Calculated properties

According to BLYP, cubic tetramanganese nitride in No. 221 (remark: doubtful) has a net magnetic moment μ of 0.3 μB/atom. Experimentally, Mn4N (Pm-3m) has a saturation moment per atom of 0.24 μB.

According to GW (G₀W₀@PBE), orthorhombic ordered Ge0.375Si0.625 in No. 35 (2 GPa) has a calculated band gap E_g of 0.8 eV.

According to LDA, monoclinic AgIn intermetallic in No. 12 (under biaxial strain of +1.5% in the (001) plane) has a wavenumber of the lowest-lying optical phonon at the Brillouin zone centre (negative if imaginary) of 72.34 1/cm.

At the PET-MAD-S 1.6 (machine-learned potential) level, a sheet of MoSTe (+2% uniaxial strain along a shortest lattice vector) shows an energy difference ΔE with respect to the unstrained lattice of 3.977 meV atom⁻¹ and a uniaxial stress (tension positive) of 1.890 N/m.

According to PET-OMAD-S+D3(BJ) (machine-learned potential), trigonal ordered Hf0.5Zr0.5Se2 in No. 164 (under +2.4% shear between [1-100] and [11-20]) has a wavenumber of the lowest-lying optical phonon at the Brillouin zone centre (negative if imaginary) of 34.59 1/cm.

According to PBEsol, orthorhombic potassium silver vanadium selenide K2AgVSe4 in No. 70 ((001) in-plane biaxial strain of -3%, no out-of-plane cell relaxation) has an energy difference ΔE with respect to the unstrained lattice of 10.64 meV atom⁻¹ and a direction-averaged in-plane stress σ_ip (positive for tension) of -2.176 GPa.

According to PBE, trigonal AuCuSn2 intermetallic in No. 164 (+1.2% uniaxial strain parallel to [0001]) has a DOS within ~0.2 eV of E_F of 0.325 states/eV per atom and a ⟨v_F⟩ of 11.63 10⁵ m/s.

At the HSE06@PBE level, cubic Ba2BiTaO6 (+1.5% strain along the [001] axis, no transverse cell relaxation) shows a calculated band gap E_g of 3.9 eV. When Ba2BiTaO6 (R-3) is measured, the band gap is 3.2 eV (film, 40 nm, optical absorption).

At the PBE+U level, Li2CdCrF7 in Ima2 shows a largest local spin magnetic moment μ_spin of 2.900 μB.

At the rev-vdW-DF2 level, tetragonal Ni11Ge2Se4 in No. 99 (under biaxial strain of +1.2% in the (001) plane) shows a DOS within ~0.4 eV of E_F of 0.709 states/eV per atom, an energy difference ΔE with respect to the unstrained lattice of 2.208 meV atom⁻¹ and a direction-averaged in-plane stress σ_ip (positive for tension) of 1.919 GPa.

At the HSEsol level, a sheet of FePS3 shows a largest local spin magnetic moment μ_spin of 3.499 μB.

According to WC, SnPb2S3 in Immm (+1.5% biaxial strain in the (001) plane) has a cell volume per atom of 25 Å³/atom.

At the PBE+D3 level, hexagonal cesium sulfide in No. 194 (using the Cs2Se cell parameters) shows a C33 of 16.38 GPa and a C44 of 9.70 GPa.

At the PBE level, rhombohedral MoSiC2 in No. 160 (under biaxial strain of +1.2% in the (10-10) plane) shows a DOS within ~0.2 eV of E_F of 0.408 states/eV per atom, a ⟨v_F⟩ of 2.994 10⁵ m/s, an energy difference ΔE with respect to the unstrained lattice of 4.195 meV atom⁻¹ and a direction-averaged in-plane stress σ_ip (positive for tension) of 4.781 GPa.

According to PBE, antifluorite Li2Se in Fm-3m has an average electron effective mass of 0.38 m₀.

At the PBE level, InGa2P2As in Imm2 (+2.4% uniaxial strain along [100]) shows an energy difference ΔE with respect to the unstrained lattice of 4.190 meV atom⁻¹ and a uniaxial normal stress (compression negative) of 2.319 GPa.

According to LDA, a free-standing 2D crystal of molybdenum rhenium selenide MoReSe4 (strained +1% along both in-plane axes) has an electron work function of 4.5 eV.

According to PBEsol, orthorhombic palladium niobium selenide Pd3Nb2Se8 in No. 55 has a calculated smallest valence-to-conduction band gap at the same k-point of 0.654 eV.

According to PW91, orthorhombic tungsten iridium oxide WIrO4 in No. 65 (-0.8% uniaxial strain parallel to [010]) has a DOS within ~0.2 eV of E_F of 0.296 states/eV per atom, an energy difference ΔE with respect to the unstrained lattice of 0.940 meV atom⁻¹ and a uniaxial normal stress (compression negative) of -3.021 GPa.

At the PBEsol level, monoclinic GeSiN2O in No. 9 (under biaxial strain of +1.5% in the (010) plane) shows an average electron effective mass of 0.42 m₀.

According to PBE, trigonal scandium yttrium nitride Sc2YN3 in No. 164 has a B_0 of 182 GPa.

At the PET-OMat-S (machine-learned potential) level, AlInZr2N4 in Cmmm shows a wavenumber of the lowest-lying optical phonon at the Brillouin zone centre (negative if imaginary) of 104.4 1/cm.

At the r²SCAN level, cubic zirconium silicate in No. 216 shows a heat of formation of -3.2 eV/atom. In the lab, ZrSiO4 (zircon, I41/amd) shows a formation enthalpy of -2023.8 kJ/mol (298 K).

At the MACE-MPA-0 (machine-learned potential) level, orthorhombic potassium calcium titanium oxide K2CaTiO4 in No. 25 shows a cell volume per atom of 15 Å³/atom.

According to optB88-vdW, hexagonal Al2NP in No. 187 has an average electron effective mass of 0.15 m₀.

At the PBEsol level, Sc2Zr2O7 in Fd-3m shows a wavenumber of the lowest-lying optical phonon at the Brillouin zone centre (negative if imaginary) of -140.9 1/cm.

At the vdW-DF-cx level, monoclinic ordered PbI0.25Cl1.75 in No. 6 (remark: doubtful) shows an average electron effective mass of 0.63 m₀.

At the PBEsol level, rhombohedral SrPb3S2Se2 in No. 166 shows a directional harmonic mean hole mass ⟨1/m_h*⟩⁻¹ of 0.198 m₀.

According to GFN1-xTB (tight binding), cubic ordered AgBr0.75Cl0.25 in No. 221 has a cell volume per atom of 24 Å³/atom.

At the HSE06 level, tetragonal scandium niobate in No. 115 shows a calculated band gap E_g of 3.2 eV. In the lab, ScNbO4 (monoclinic wolframite-type, P2/c) shows a band gap of 4.8 eV (powder, UV-vis diffuse reflectance).

At the PET-MAD-S 1.6 (machine-learned potential) level, monoclinic palladium platinum cobalt oxide PdPtCo2O4 in No. 10 (under biaxial strain of +2.25% in the (010) plane) shows an energy difference ΔE with respect to the unstrained lattice of 16.76 meV atom⁻¹ and a direction-averaged in-plane stress σ_ip (positive for tension) of 11.30 GPa.

At the PBE level, SrNi2Al9 in P6/mmm shows a largest local spin magnetic moment μ_spin of 0.000 μB.